First-principles data

According to r2SCAN, monoclinic Sr2MgNbO6 in C2/m ((001) in-plane biaxial strain of -1.5%) has a volume of 13 Å³ per atom.
According to MACE-MPA-0 (machine-learned potential), SrRu2Ge2 in I4/mmm has a volume of 20 Å³ per atom.
At the PET-OMat-S (machine-learned potential) level, monoclinic HfMnAu6 in C2/m (+2.4% [010] uniaxial strain) shows a volume of 18 Å³ per atom.
According to PBEsol, triclinic In5As2P2Sb in P1 (P1 atomic arrangement with 56% mixed pairs) has a volume of 28 Å³ per atom.
At the PBEsol+SOC level, U3Si in I4/mmm shows a volume of 19 Å³ per atom. In experiments on U3Si (Pm-3m), the volume is 20.52 Å³/atom (diffraction).
At the PBEsol level, Nb2Co3Al in Cmmm shows a volume of 13 Å³ per atom.
At the MACE-MPA-0 (machine-learned potential) level, tetragonal RhSn2 in I4/mcm ((001) in-plane biaxial strain of -1%) shows a volume of 20 Å³ per atom. Experiment gives unstrained RhSn2 (I4/mcm) a volume of 19.37 Å³/atom (diffraction).
According to PBEsol, orthorhombic La3Se2S in Immm has a volume of 26 Å³ per atom.
At the PET-MAD-S 1.6+D3(BJ) (machine-learned potential) level, triclinic Li2HPS4 in P1 (-1% [100] uniaxial strain) shows a volume of 18 Å³ per atom.
At the PBEsol level, orthorhombic Ti3HfNb2GeSi2 in Amm2 shows a volume of 16 Å³ per atom.
At the r2SCAN+D3(BJ) level, trigonal HfZr3S4Se4 in P3m1 shows a volume of 24 Å³ per atom.
According to SevenNet-0 (machine-learned potential), TaNi7 in Fm-3m (-3% uniaxial strain along [110]) has a volume of 12 Å³ per atom.
According to PBEsol, monoclinic MgHgS2 in Cm ((001) in-plane biaxial strain of +1%) has a volume of 24 Å³ per atom.
According to PBEsol, BaSrO2 in P-3m1 has a volume of 18 Å³ per atom.
According to PET-OMAD-S (machine-learned potential), monoclinic Hf4Mo in C2/m has a volume of 20 Å³ per atom.
According to r2SCAN, AgC2N3 in Pnma (-1.5% biaxial strain in the (001) plane) has a volume of 14 Å³ per atom. As measured, unstrained AgC2N3 (Pnma) has a volume of 14.53 Å³/atom (diffraction).